Calculated properties

Compound & Symmetry & System & expt. & Method & Remark & Result \\
\hline
CO2-III & Cmce & at 4 GPa & - & rVV10 & doubtful: two programs disagree under rVV10 & calculated band gap 6.22 eV \\
C$_7$H$_6$N$_4$Te & #2 & - & - & r2SCAN+D3(BJ) & - & CBM effective mass 3.07 m_e \\
Hf$_2$LuCo$_9$ & #166 & - & - & r2SCAN & doubtful: the cells may be in different spin or electronic states, so their differences needn't come from the stated change & formation energy from the elements -0.23 eV/atom \\
LuBiC3N6 & R3 & - & - & MACE-MPA-0 (machine-learned potential) & - & V/N 16.1 A^3/atom \\
germanium tetraiodide & #121 & - & - & HSE06+D3 & - & calculated band gap 2.85 eV \\
CrPt$_4$ & #2 & - & - & LDA & - & density of states N(E) averaged over approximately E$_F$ ± 0.4 eV 1.212 states/eV per atom; max. atomic spin moment m$_s$ 2.227 Bohr magnetons \\
dibarium ferrite & #123 & parallel (FM) spin order & BaFeO2.5 (monoclinic vacancy-ordered perovskite, P21/c): ordered moment 3.8 μB (for Fe, 300 K, neutron powder diffraction) & HSE06 & - & max. atomic spin moment m$_s$ 3.857 Bohr magnetons \\
RbCrSe$_2$O$_8$ & #147 & keeping the RbCrS$_2$O$_8$ lattice & - & mBJ & - & max. atomic spin moment m$_s$ 2.741 Bohr magnetons \\
RbPbTe$_2$ & #140 & - & - & r2SCAN & - & formation energy from the elements -0.70 eV/atom \\
Fe$_2$PdMn$_6$ & #12 & (001) plane strained biaxially by +1.6% & - & PBEsol & not the ground state; doubtful & V/N 11.2 A^3/atom \\
CsCl-type cobalt monosilicide & - & FM & - & rVV10 & - & magnetic moment per atom 0.31 Bohr magnetons per atom \\
indium nitride & - & - & formation enthalpy -4.8 kcal/mol (298 K) & HSE06 & - & formation energy from the elements 0.07 eV/atom \\
Ru$_7$Ni$_3$ & #187 & - & - & PBEsol & - & V/N 12.6 A^3/atom \\
MnBi$_2$Ta$_2$O$_9$ & #36 & - & - & PBE+U & - & max. atomic spin moment m$_s$ 4.630 Bohr magnetons \\
ZnGaAsS & R3m & +1.6% biaxial strain in the (0001) plane, other dimensions held & - & r2SCANh & - & calculated band gap 1.81 eV \\
C$_{16}$H$_{15}$ & #2 & at a pressure of 1 GPa & - & r2SCAN+D3(BJ) & - & maximum distance from C to its first-shell neighbors 1.497 angstrom; ΔV/V -6.745 % \\
HfTiN & #129 & - & - & r2SCAN & - & elastic modulus C$_{33}$ 284.6 GPa; elastic modulus C$_{44}$ 130.2 GPa; polycrystalline Poisson's ratio ν (Hill average) 0.249; longitudinal wave speed c$_L$ in a polycrystal 6.066 km/s; shear sound speed (polycrystalline) 3.504 km/s; Debye temperature from elastic constants 484.7 K \\
CsIBr6 & R-3 & - & - & PBEsol & - & optical transition energy (median) 2.888 eV \\
Sc$_3$TiAl$_2$O$_9$ & #164 & - & - & MACE-MPA-0 (machine-learned potential) & without LO-TO splitting & maximum zone-center phonon frequency (no LO-TO splitting) 913 cm-1 \\
Ca$_2$Fe$_2$Ge$_2$C & #12 & - & - & LDA & doubtful: it includes the strain energy of another functional's geometry & formation energy from the elements -0.50 eV/atom \\
NiCo$_2$HfO$_6$ & #146 & (0001) plane strained biaxially by +1.6% & - & MACE-MPA-0 (machine-learned potential) & - & V/N 10.7 A^3/atom \\
CrPSiO & #26 & ↑↓↑↓ spin order & - & PBEsol & - & mean nearest-neighbour distance 1.977 angstrom \\
ScAl$_2$N$_3$ & #38 & - & - & MACE-MPA-0 (machine-learned potential) & - & formation energy from the elements -1.41 eV/atom \\
SbNiF$_6$ & #148 & at a pressure of 4.5 GPa & - & PBEsol+DMFT & - & maximum PM-phase persistent d-shell moment 1.900 Bohr magnetons; largest equal-time local magnetic moment of any d shell 1.931 Bohr magnetons \\
Hg3Cd3SSe5 & P3m1 & - & - & HSEsol & - & calculated direct gap E$_g$,dir 0.450 eV \\
SnCd$_5$S$_2$Se$_4$ & #12 & - & - & r2SCAN & - & density 6.420 g/cm³; mean nearest-neighbour distance 2.757 angstrom; lattice parameter a 17.41 angstrom; cell parameter along the b axis 4.026 angstrom; c-axis length 8.045 angstrom; lattice angle β of the conventional cell 103.3 degrees \\
InAlO3 & R3c & -3% biaxial strain in the (10-10) plane, other dimensions held & - & PBEsol & without LO-TO splitting & maximum zone-center phonon frequency (no LO-TO splitting) 741 cm-1 \\
MgCd$_2$Cl$_6$ & #12 & - & - & evGW0@r2SCAN & - & calculated direct gap E$_g$,dir 6.576 eV \\
ThCu$_2$As$_2$ & #164 & keeping the ThCu$_2$P$_2$ lattice & - & HSE06 & doubtful: so small a gap may close between the k-points & calculated band gap 0.05 eV \\
Sc4Sb2Se9 & Cm & - & - & HSE06+D3(BJ) & - & calculated direct gap E$_g$,dir 1.376 eV \\
Rb$_2$CoF$_6$ & #225 & - & - & PBEsol & - & magnetic moment per atom 0.11 Bohr magnetons per atom \\
Hf$_2$MoSiC$_4$ & #156 & P3m1 site ordering, fraction of unlike pairs = 20% & - & r2SCAN & - & density of states N(E) averaged over approximately E$_F$ ± 0.4 eV 0.339 states/eV per atom; E − E(P3m1 order, 40% unlike pairs) 9.169 meV atom⁻¹ \\